Computed values

| formula | space group | functional | atomic volume [Å^3/atom] | experiment |
|---|---|---|---|---|
| Ga$_{2}$SeS$_{2}$ | Cc | HSEsol | 22.3 | - |
| NbVF6 | P312 | r2SCAN+U | 13.3 | - |
| RbMnI3 | Imma | r2SCAN | 38.2 | - |
| Ni$_{3}$Cr$_{2}$S$_{6}$ | P-31m | r2SCAN+rVV10 | 15.1 | - |
| GdYIr3Ga | R3m | r2SCAN | 17.9 | - |
| CaZrF$_{6}$ | P2$_{1}$/m | r2SCAN+rVV10 | 11.7 | - |
| BiCuMo2O8 | I-4 | r2SCAN | 12.5 | - |
| Y$_{4}$AsP$_{2}$ | P2/m | PBE | 25.9 | - |
| La$_{2}$O$_{2}$Se | P-3m1 | r2SCAN | 20.8 | volume = 20.44 Å³/atom (diffraction) |
| BaSr$_{2}$Mn$_{6}$N$_{6}$ | R-3 | r2SCAN+rVV10 | 14.1 | - |
| ZnFeO$_{2}$ | P-4m2 | r2SCAN+U | 12.1 | - |
| PbLu$_{2}$F$_{8}$ | P-1 | HSE06 | 13.3 | - |